| formula | symmetry | theory | volume [Å³ per atom] | experiment |
|---|---|---|---|---|
| tetragonal CeRu2Si2 | I4/mmm | DFT (r2SCAN) | 17.1 | volume 17.15 Å³/atom (diffraction) |